DFT results

At the PBEsol+U level, spinel TiS$_2$ (-2.4% uniaxial strain along [001]) shows a volume per atom of 19.0 Å3/atom. In the lab, unstrained TiS2 (C2/m) shows a volume of 39.12 Å³/atom (diffraction).
According to r2SCAN-L, hcp Li has a volume per atom of 19.8 Å3/atom. Experiment gives it a volume of 21.34 Å³/atom (78 K, diffraction).
At the DFT (PBEsol) level, Ti₂TaMoGe₂ (space group Pmc2₁, No. 26) shows a volume per atom of 16.0 Å3/atom.
At the PET-MAD-S 1.6+D3(BJ) (machine-learned potential) level, Cd3Hg2Zn3S8 (space group P3m1) (-1.5% uniaxial strain along [0001]) shows a volume per atom of 22.8 Å3/atom.
At the DFT (PBEsol) level, BiPSe$_3$ (space group P2$_1$/m) shows a volume per atom of 24.5 Å3/atom.
According to DFT (PBEsol), C11b Cr$_2$Al (+1.5% uniaxial strain along [001]) has a volume per atom of 12.3 Å3/atom.
At the PET-OMAD-S (machine-learned potential) level, ordered Ca$_4$Mg$_{2.5}$Zn$_{0.5}$ (space group Cmmm) (at 1 GPa) shows a volume per atom of 29.9 Å3/atom.
According to r2SCAN+D3(BJ), V$_2$TiReS$_8$ (space group Pm) has a volume per atom of 17.6 Å3/atom.
At the MACE-MPA-0 (machine-learned potential) level, CrCd$_3$ (space group Pm-3m) (remark: not the ground state) shows a volume per atom of 20.4 Å3/atom.
According to MS-PBEl, PtNi$_2$Si (space group I-4m2) has a volume per atom of 11.8 Å3/atom.
According to r2SCAN+D3(BJ), WNb$_2$S$_6$ (space group P-6m2) has a volume per atom of 19.3 Å3/atom.
At the DFT (LDA) level, AuAlS2 (space group R3m) shows a volume per atom of 17.5 Å3/atom.